Calculated properties

Compound	Space group	Method	Remark	Result	expt.
olivine-type NaSmGeO4	-	DFT-r2SCAN	-	atomic volume 14.5 Å3/atom	NaSmGeO4 (Pna21): volume 14.31 Å³/atom (diffraction)
tetragonal Al2CS	I-42d, tetragonal	derived from HSE06, and from the study of doping limits (r²SCAN, against HSE06's band edges)	-	energy span from the hole-doping limit to the electron-doping limit 2.14 eV	-
hexagonal Ta5Ga3N	P6_3/mcm, hexagonal	DFT-r2SCAN	-	crystal density 13.92 g/cm^3; crystal binding energy relative to isolated atoms 6.47 eV per atom; Fermi-level density of states 0.366 per eV per atom	-
trigonal Y3Zr2N4	P-3m1, trigonal	r²SCAN+D4	-	largest local moment 0.12 Bohr magnetons; μ0M 0.00 T; magnitude of the spin polarization at the Fermi level 0.00 %	-
CsCl-type SmRh	-	DFT-r2SCAN	4f moments left out	total magnetic moment per atom 0.00 μB/atom	-
double perovskite Sr2CoNbO6	Fm-3m, cubic	r²SCAN+U	-	shear modulus 117 GPa; Young's modulus (Y) 290 GPa	-
rhombohedral BiScS3	R3c, rhombohedral	DD-r²SCANH with spin-orbit coupling	-	difference between the lowest direct and fundamental band gaps (E_dir − Eg) in DD-r2SCANH 0.03 eV	-
D022 VAl3	I4/mmm, tetragonal	DFT-r2SCAN	-	shear modulus 111 GPa; Young's modulus (Y) 260 GPa	-
trigonal CaMn2Bi2	P-3m1, trigonal	DFT-r2SCAN	-	atomic volume 28.2 Å3/atom	-
PbSi53	F-43m	DFT-HSE06	-	atomic volume 20.4 Å3/atom	-
monoclinic Ga(NO2)(NO3)4	C2, monoclinic	r²SCAN+rVV10	-	separation between the STH level and the top of the valence band 2.30 eV; EST (hole) 1.079 eV	-
Zr4GeN2	Cmcm	DFT-r2SCAN	-	bulk modulus B0 182 GPa	-